Benchmark for Sn2Bi2Te5 (P-3m1)

### Lattice constant c
| source | value | notes |
|---|---|---|
| r2SCAN+rVV10 | 17.81 Å | calculated |
| experiment | 17.635 Å | powder X-ray diffraction |

### Lattice constant a
| source | value | notes |
|---|---|---|
| r2SCAN+rVV10 | 4.427 Å | calculated |
| experiment | 4.415 Å | powder X-ray diffraction |